Calculated properties

BaMnAs2O8 (C2/m), (110) surface, 8.9 Å film by r2SCAN+rVV10 (remark: not the ground state) => largest spin moment on one atom 2.249 μB
BiLa₂N (P4/nmm, tetragonal), (100) surface, 9.5 Å thick film by PBEsol => electron affinity 2.5 eV
GeMgO₃ ilmenite by r2SCAN => computed smallest direct gap 4.994 eV; vs experiment: GeMgO3 (Pbca): optical gap 5.68 eV (polycrystal, 295 K, diffuse reflectance)
SnTaW₂ (Ama2, orthorhombic) by r2SCAN-L => volume 17 Å³/atom
IrO₄Ta (C2/m, monoclinic), neutral V_Ta center, 48-atom simulation cell by TM => net spin moment of the cell 2.998 μB, largest spin moment on one atom 0.847 μB
NbS₃Se₅W₃ (Pm, monoclinic), neutral V_Se center (site 1 of 5), 24-atom simulation cell by HSE06 (remark: doubtful: the average over energy may be far from the value at the Fermi level itself, and can even change the other way) => density of states within about 0.4 eV of the Fermi level 0.094 states/eV per atom
PtSiZr (P6₃mc, hexagonal) by PBEsol => density of states within about 0.2 eV of the Fermi level 0.250 states/eV per atom, shear modulus (Hill average) 77.35 GPa, Young's modulus (Hill average) 202.1 GPa, elastic constant C11 293.1 GPa, elastic constant C12 147.7 GPa, elastic constant C13 123.2 GPa
Br₆DyLiRb₂ (P4/mmm, tetragonal) by PBEsol => net magnetic moment 0.5 μB/atom
PtTe2 (P-3m1), In substituting for Pt, 1 in 9 by r2SCAN+rVV10 (remark: doubtful: it relaxed to a cell whose proportions differ from the given one's by over 8%) => substitution energy 0.9 eV
Ga₆PtSr (P4/mmm, tetragonal), neutral Hᵢ center, 32-site supercell, all Δμ = 0 relative to the elemental phases by PBEsol => formation energy 0.4 eV
GaIn₃Se₄ (P6̄m2, hexagonal), Sb_Se center (site 1 of 4), 1 in every 24 substituted by r2SCAN+D3(BJ) (remark: doubtful) => net spin moment of the cell 0.125 μB, largest spin moment on one atom 0.034 μB
V2ZnN (R-3m), neutral V-on-Zn antisite, 28-atom cell by LDA => density of states within about 0.4 eV of the Fermi level 0.642 states/eV per atom
La₃LuO₆ (Pm, monoclinic), neutral V_La center (site 2 of 3), 30-site supercell, all Δμ = 0 relative to the elemental phases by r2SCAN => formation energy 12.5 eV
In2HfSiO7 (Cm), (010) surface, 13.2 Å film by HSE06 => computed band gap 4.2 eV
AsGa₄N₂P (Cm, monoclinic) by HSEsol => density of states within about 0.4 eV of the Fermi level 0.065 states/eV per atom
AlIn₂P₃ (C222₁, orthorhombic), Sn_In center (site 1 of 2), 1 in every 8 substituted by HSE06 => computed widest gap near the Fermi level 1.448 eV, computed gap between filled and empty levels 0.000 eV
B₂In₃Rh₆Sn₂ (P6̄2m, hexagonal), neutral In_Sn center, 26-site supercell, all Δμ = 0 relative to the elemental phases by HSE06 (remark: doubtful: it includes the strain energy of another functional's geometry) => formation energy 0.3 eV
OY₄ (Pm3̄m, cubic), Cl_O center, 1 in every 8 substituted by LDA => density of states within about 0.4 eV of the Fermi level 1.193 states/eV per atom
As₂PtRb₄ (R3̄m, rhombohedral), Te_As center, 1 in every 8 substituted by TM => density of states within about 0.4 eV of the Fermi level 0.673 states/eV per atom
Sc6FeCoAg4 (Amm2) by PBEsol => volume 18 Å³/atom
Cs₃NaPb₄ (P2₁/m, monoclinic), Sb_Pb center (5-fold site), 1 in every 16 substituted by r2SCAN => lattice constant a 7.409 Å, lattice constant b 11.03 Å, lattice constant c 9.528 Å, mean distance from the doped site to its 5 nearest neighbours 3.328 Å, change in volume per atom -1.123 %
ScBiO4 (Cmmm) by WC => computed band gap 0.2 eV
MoNi₈V (P4/m, tetragonal) by HSE06 => computed band gap 0.0 eV
Cu2ZnSiSe3Te (Cm), neutral Cu-on-Te antisite, 32-atom cell by PBEsol+D3(BJ) (remark: doubtful) => net spin moment of the cell 0.129 μB, largest spin moment on one atom 0.015 μB
La3Y3ScSe8 (R-3m) by HISS => density of states within about 0.4 eV of the Fermi level 0.389 states/eV per atom
La5P4Sb (C2/m) by r2SCAN => volume 29 Å³/atom
Ac₂S₂Te (P3̄m1, trigonal), (101̄1) surface, 11.1 Å thick film by HSE06 => computed band gap 1.7 eV
Au₈Cu (I4/mmm, tetragonal), (001) surface, 7.9 Å thick film by MACE-MPA-0 (machine-learned potential) => surface energy 0.9 J/m2
Ge11Si (R3), neutral Ge vacancy (site 3 of 7), 48-atom cell by PBEsol => computed gap between filled and empty levels 0.000 eV
YNi6Ge6 (P-31m), neutral Ge vacancy (site 1 of 3), 39-atom cell by HSE06 => density of states within about 0.4 eV of the Fermi level 0.382 states/eV per atom
CdTe₅Zn₄ (Cm, monoclinic), (010) surface, 4.3 Å thick film by sX-LDA => electron affinity 3.3 eV
Ti2W5C3N4 (P3m1), O substituting for N (site 3 of 4), 25% O by r2SCAN+SOC => density of states within about 0.4 eV of the Fermi level 0.365 states/eV per atom